crystal; symmetry; case; method; remark; result; observed
BiAg3Se4; C2/m; -; SevenNet-0 (machine-learned potential); -; lowest ω_opt(Γ) (< 0 if imaginary) 16.41 cm⁻¹; -
Ag2BeI4; I-42m; -; DFT (PBEsol); -; "hole effective mass (harmonic mean over directions) 0.540 m_0; Hill shear modulus 7.04 GPa; isotropic Young's modulus in the Voigt–Reuss–Hill (VRH) scheme 18.67 GPa; elastic stiffness c11 23.57 GPa; elastic stiffness c12 11.33 GPa; elastic stiffness c13 17.01 GPa"; -
B2NP; P-4m2; -1.2% biaxial strain parallel to (110); hybrid DFT (HSE06); -; calculated energy gap 2.06 eV; -
InAlAsBi; P-4m2; -; hybrid DFT (HSE06); -; calculated energy gap 0.00 eV; -
D019 SnFe3; P63/mmc; +2.4% biaxial strain parallel to (0001); HSE12s; doubtful: the cells may be in different spin or electronic states, so their differences needn't come from the stated change; lowest ω_opt(Γ) (< 0 if imaginary) 30.84 cm⁻¹; -
zinc aluminate spinel; -; -1.5% uniaxial strain parallel to [110]; DFT (PBEsol); without LO-TO splitting; highest phonon wavenumber at q = 0 (without LO–TO splitting) 758 cm⁻¹; unstrained ZnAl2O4 (Fd-3m): highest zone-centre phonon = 758 cm⁻¹ (single crystal, Raman)
NbWO4; Pm; -; rVV10; -; volume 12.2 Å3/atom; -
GaRhZr4; I422; -; r²SCAN+SOC; -; volume 19.9 Å3/atom; -
La2Mg; Cmcm; (001)-plane biaxial strain: +1%, cell clamped out of plane; DFT (r2SCAN); -; lowest ω_opt(Γ) (< 0 if imaginary) 28.02 cm⁻¹; -
ZnMg3O4; P-6m2; +1.5% biaxial strain parallel to (0001); PBEsol+D3(BJ); -; calculated energy gap 2.26 eV; -
NiAgSb2; P-3m1; -; PBEsol+DMFT; -; "largest long-lived d-shell local moment in the paramagnetic state 0.030 μB; maximum instantaneous local moment of a d shell 0.957 μB; quasiparticle mass renormalization 1.093"; -
MoScN3; Pmc21; -; PET-OMat-S+D3(BJ) (machine-learned potential); -; B0 166 GPa; -
Bi5Al3Ga2; I-4m2; -; DFT (r2SCAN); -; volume 32.2 Å3/atom; -
PtCoRuW; Pmmm; -; DFT-LDA; -; "DOS near EF (about ±0.2 eV) 0.889 states/eV per atom; mean carrier speed at the Fermi energy 2.943 10⁵ m/s; largest single-site spin moment (m_max) 0.000 μB"; -
RuLaSr2O6; R-3; -; hybrid DFT (HSE06); not the ground state; calculated energy gap 2.34 eV; -
Sc2CdO; R3m; -; DFT (PBEsol); -; B0 99 GPa; -